Computed values

1. C12Cl8N4S2 in C2/m, No. 12: rVV10 atomic volume 16.4 A^3/atom
2. TiWN2 in P3m1, No. 156: MACE-MPA-0 (machine-learned potential) (remark: doubtful: it relaxed to a cell whose proportions differ from the given one's by over 8%) atomic volume 11.7 A^3/atom
3. Cu2SiSe3 in Cc: DFT-r2SCAN atomic volume 20.7 A^3/atom
4. SrRu2O6 in P-31m: N12 atomic volume 13.5 A^3/atom
5. NiAg5In4 in C2/m, No. 12, (001) in-plane biaxial strain of -1.2%: PET-OMat-S (machine-learned potential) atomic volume 21.1 A^3/atom
6. Li2MgSiS2Te2 in C2, No. 5: SG4 atomic volume 23.9 A^3/atom
7. ThSi2-type YSi2 in I41/amd: r²SCAN+D3(BJ) atomic volume 18.8 A^3/atom; vs experimental value: YSi2 (P6/mmm): volume 17.71 Å³/atom (diffraction)
8. rock-salt burnt lime: DFT-r2SCAN atomic volume 13.9 A^3/atom; vs experimental value: volume 13.91 Å³/atom (diffraction)
9. CdScAlSe2Te2 in C2, No. 5: DFT-PBEsol atomic volume 30.0 A^3/atom
10. V3CP in Cmcm, No. 63: PET-OMat-S (machine-learned potential) atomic volume 11.4 A^3/atom
11. In2TeSe in P-3m1: r²SCAN+D3(BJ) atomic volume 32.8 A^3/atom
12. TiNbSi2As2 in P4mm, No. 99: DFT-PBEsol atomic volume 15.6 A^3/atom